Simulation summary

When Y6WO12 [R-3, No. 148] is calculated with HSE06, the theoretical band gap is 4.48 eV. When WSe2 [P-6m2, No. 187] ((0001) biaxial strain, ε = +3%) is calculated with DD-RSH-CAM, the theoretical band gap is 1.35 eV. In experiments on unstrained WSe2 (P63/mmc), the band gap is 1.25 eV (an indirect gap, at an unstated temperature). We ran PBEsol on Sr2ScTaO6 [P4/mmm, No. 123] and found that its theoretical band gap is 1.32 eV. When La3Ru2NiSn3 [P-62m, No. 189] is calculated with LDA (VWN), the theoretical band gap is 0.00 eV. We ran HSE06+D3(BJ) on C22H14N2 [P21/c, No. 14] (under an applied pressure of 1.5 GPa) and found that its theoretical band gap is 2.75 eV. When Zr2SSeTe2 [Pmm2, No. 25] is calculated with PBEsol+SOC, the theoretical band gap is 0.00 eV. When CdHg2S2Se [R3m, No. 160] ((0001) biaxial strain, ε = -1.5%) is calculated with r2SCAN+D4 (remark: doubtful: the gap is so narrow that the bands may be crossed or inverted), the theoretical band gap is 0.07 eV. When ScSi [Pnma] is calculated with LDA, the theoretical band gap is 0.00 eV. In the lab, ScSi (Cmcm) shows a band gap of 0 eV (metallic, no gap). When As4Se5 [P21/m, No. 11] is calculated with GW (G₀W₀@r2SCAN), the theoretical band gap is 2.34 eV. We ran HSE06 on PbSrTi2O6 [I-42m, No. 121] (under an applied pressure of 4 GPa) and found that its theoretical band gap is 3.03 eV. Experimentally, Pb0.5Sr0.5TiO3 (alloy) has an optical gap of 3.55 eV (film). We ran DD-RSH-CAM on C4Cl6 [C2/m, No. 12] (under an applied pressure of 6 GPa) and found that its theoretical band gap is 6.42 eV. When zinc-blende ZnO is calculated with r2SCAN, the theoretical band gap is 1.12 eV. As measured, it has a band gap of 3.27 eV (zinc blende). When SnGeSeTe [P21/m, No. 11] is calculated with HSE06, the theoretical band gap is 0.71 eV. When TiAgGe2 [P4/nmm, No. 129] is calculated with HSE06, the theoretical band gap is 0.00 eV. We ran PBEsol on Mg3RuPd2InPb2 [Amm2, No. 38] (at the lattice parameters of Mg3RuPd2InGe2) and found that its theoretical band gap is 0.00 eV. When C8H4N2S2 [P21/c] is calculated with DD-r2SCANH, the theoretical band gap is 5.09 eV. We ran PBEsol on Ti4O5 [I4/m, No. 87] ((100) biaxial strain, ε = -2%) and found that its theoretical band gap is 0.00 eV. We ran PBE0 on RbHSe [P21/m, No. 11] and found that its theoretical band gap is 4.30 eV. We ran HSE06 on CaTiIrAl [F-43m, No. 216] and found that its theoretical band gap is 1.32 eV. When Ba4Au2BiP [Pmmm, No. 47] ([001], [010] shear strain component = +3.38%) is calculated with r2SCAN+D3(BJ), the theoretical band gap is 0.35 eV. When InGa3Al2N6 [C222, No. 21] ((001) biaxial strain, ε = -3%) is calculated with evGW0@PBEsol, the theoretical band gap is 3.10 eV. When Zn2GeSn3O6 [Cm] is calculated with r2SCAN+D3(BJ), the theoretical band gap is 1.15 eV. When C8H26Al2N4 [P-1] (at 6 GPa) is calculated with GW (G₀W₀@r2SCAN), the theoretical band gap is 6.19 eV. We ran CAM-B3LYP on GeCO4 [I-4, No. 82] and found that its theoretical band gap is 10.13 eV. We ran HISS+SOC on Ba4Sn2SO7 [C2/m] and found that its theoretical band gap is 3.98 eV. We ran HSE06 on Ca2AgAuAs2 [P-6m2, No. 187] and found that its theoretical band gap is 0.00 eV. We ran LDA on V4Cr [R-3m, No. 166] (-2% uniaxial strain parallel to [0001]) and found that its theoretical band gap is 0.00 eV. When Ag3CuIn4Te8 [P-4] is calculated with HSE06, the theoretical band gap is 0.97 eV. When CSe2 [Pbcn, No. 60] (under an applied pressure of 6 GPa) is calculated with evGW@r2SCAN, the theoretical band gap is 2.19 eV. We ran HSE06 on Sn2PbCdTe4 [Cmmm, No. 65] and found that its theoretical band gap is 0.00 eV. We ran HSE06+D3(BJ) on NbSSe [P3m1, No. 156] and found that its theoretical band gap is 0.00 eV. When TlFeCl6 [R-3, No. 148] is calculated with SCAN, the theoretical band gap is 0.93 eV.